DFT results

formula, space group, experiment, functional, theoretical smallest direct gap [eV]
GaS, P63mc, "GaS (P63/mmc): smallest direct gap = 2.79 eV (powder, diffuse reflectance)", PBE+D3(BJ), 1.623